Computed values

r²SCAN run on As3Ca2Pt6 [P-62m] finished: E_form = -0.76 eV/atom
r²SCAN run on LaNa3O3 [Pm-3m] finished: E_form = -2.23 eV/atom
r²SCAN run on Ca2Ir3O8 [R-3m], non-spin-polarized finished: E_form = -1.62 eV/atom
r²SCAN+rVV10 run on thallic arsenate (TlAsO4) [I4_1/a] finished: E_form = -1.18 eV/atom
HSE06 run on Ba3N8O6P6 [P-3] finished: E_form = -1.69 eV/atom
r²SCAN run on Ba3MgSn3 [Cmcm] finished: E_form = -0.67 eV/atom
r²SCAN+rVV10 run on Br6Na3Nd [R3] finished: E_form = -1.92 eV/atom
r²SCAN run on Ca3Pd7Si4 [C2/m] finished: E_form = -0.79 eV/atom
r²SCAN run on Al3AuNb2 [P4/mmm] finished: E_form = -0.33 eV/atom
r²SCAN run on Zr5Al3 [I4/mcm] finished: E_form = -0.43 eV/atom; vs observed: formation enthalpy = -384 kJ/mol (Knudsen effusion)
r²SCAN run on Al5Fe6Ga [Cmmm] finished: E_form = -0.23 eV/atom
optB88-vdW run on BiScTe3 [R3m] finished: E_form = -0.73 eV/atom